First-principles data

According to HSE, MgS (P63mc) (-0.75% biaxial strain in the (11-20) plane) has a theoretical energy band gap of 4.56 eV.
According to HSE, a nanosheet of Ni<sub>3</sub>Te<sub>8</sub>V (ε<sub>biax</sub> = +2.25% in plane) has a net spin moment of 0.14 μB per atom.
According to HSE, Br<sub>5</sub>CdCs<sub>3</sub> (I4/mcm, #140) has a theoretical smallest direct gap of 4.328 eV.
At the GGA-PBE level, F<sub>10</sub>HfSn<sub>3</sub> (Pmmm, #47) (P = 9 GPa) shows a theoretical smallest direct gap of 2.313 eV.
At the PET-OMAD-S (machine-learned potential) level, CuGaLi<sub>6</sub> (P-6m2, #187) (remark: without LO-TO splitting) shows a highest-frequency Γ mode without LO–TO splitting of 428 cm-1.
At the GGA-PBEsol level, Al<sub>2</sub>AsP (R3m, #160) (-3% (0001) biaxial strain) shows a relative change in the (0001) interplanar spacing of 1.727 %.
At the WC level, NiO (R-3m) (-2.4% biaxial strain in the (11-20) plane) shows a net spin moment of 0.00 μB per atom.
According to PET-OMat-S (machine-learned potential), cuprite Cu<sub>2</sub>O (under uniaxial strain of -3% in the [111] direction) has a lowest zone-centre optic mode frequency (negative when imaginary) of 35.56 cm-1.
According to PET-OMAD-S (machine-learned potential), AlO<sub>6</sub>SbSr<sub>2</sub> (Fm-3m, #225) (P = 15 GPa) has a cell volume per atom of 10.9 A^3/atom.
At the PET-OMat-S (machine-learned potential) level, RbTlTe2 (P63/mmc) (remark: without LO-TO splitting) shows a highest-frequency Γ mode without LO–TO splitting of 103 cm-1.
At the PET-OMAD-S (machine-learned potential) level, K2Se3 (Pnma) shows a cell volume per atom of 29.0 A^3/atom. Experiment gives K2Se3 (Cmc21) a volume of 30.89 Å³/atom (diffraction).
At the GGA-PBE level, HfO<sub>6</sub>Pb<sub>2</sub>Zr (P4/mmm, #123) (remark: doubtful) shows a m<sub>h</sub>* (harmonic average over directions) of 1.657 m₀.
At the GGA-PBEsol level, Al<sub>5</sub>CuIrNi<sub>3</sub> (P4mm, #99) shows a theoretical energy band gap of 0.00 eV.
At the MACE-MPA-0 (machine-learned potential) level, Mn3ZnO4 (R-3m) shows a lowest zone-centre optic mode frequency (negative when imaginary) of 85.07 cm-1.
According to vdW-DF-cx, AsGa<sub>2</sub>N (Cm, #8) has a near-Fermi-level density of states (DOS, window half-width ≈ 0.4 eV) of 0.085 states/eV per atom.
According to MACE-MPA-0 (machine-learned potential), MoTi (Cmmm, #65) (under uniaxial strain of +1% in the [001] direction) (remark: without LO-TO splitting) has a highest-frequency Γ mode without LO–TO splitting of 226 cm-1.